Computed values

MS2 run on γ-MoC finished: volume = 10.3 Å³ per atom
DFT-HSE06 run on rhombohedral RbAlIn2Cl6 (space group R3) finished: volume = 31.3 Å³ per atom
PET-OMAD-S (machine-learned potential) run on hexagonal Cu6InAl (space group P-6m2) finished: volume = 12.8 Å³ per atom
PET-MAD-S 1.6 (machine-learned potential) run on Sr2MgS3 (space group P-3m1) finished: volume = 24.0 Å³ per atom
r2SCAN+D3(BJ)-ATM run on orthorhombic RhCu2In (space group Cmmm) finished: volume = 14.1 Å³ per atom
r2SCAN+SOC run on rhombohedral Ta4Ge3Sn (space group R3m) finished: volume = 19.5 Å³ per atom
SOGGA run on cubic Pd7Ga (space group Fm-3m) finished: volume = 14.3 Å³ per atom
PBEsol+U run on tetragonal BaFCl (space group P4/nmm) finished: volume = 22.5 Å³ per atom [experiment: volume 23.25 Å³/atom (diffraction)]
DFT-HSE06 run on cubic Cu3AsSe4 (space group P-43m), under 1 GPa finished: volume = 21.3 Å³ per atom
optB88-vdW run on rhombohedral Lu2PbI2 (space group R-3m), under biaxial strain of -0.75% in the (0001) plane finished: volume = 34.4 Å³ per atom
DFT-HSE06 run on Sc2InC (space group R3m) finished: volume = 18.5 Å³ per atom
DFT-HSE06 run on tetragonal Ba2Al3GaTe8 (space group P-42m) finished: volume = 35.7 Å³ per atom